C17Fe5NiO16 (P-1): theory against experiment

Volume: calculated: PET-OMat-S+D3(BJ) (machine-learned potential) 14.88 Å³/atom; HSE06+D3 14.88 Å³/atom; rVV10 14.41 Å³/atom | experiment: 15.32 Å³/atom (296 K, diffraction)